DFT results

When ScN (Fm-3m) is measured, the volume is 11.46 Å³/atom (diffraction). LDA predicts that rock-salt ScN has a mean atomic volume of 10.9 Å³/atom.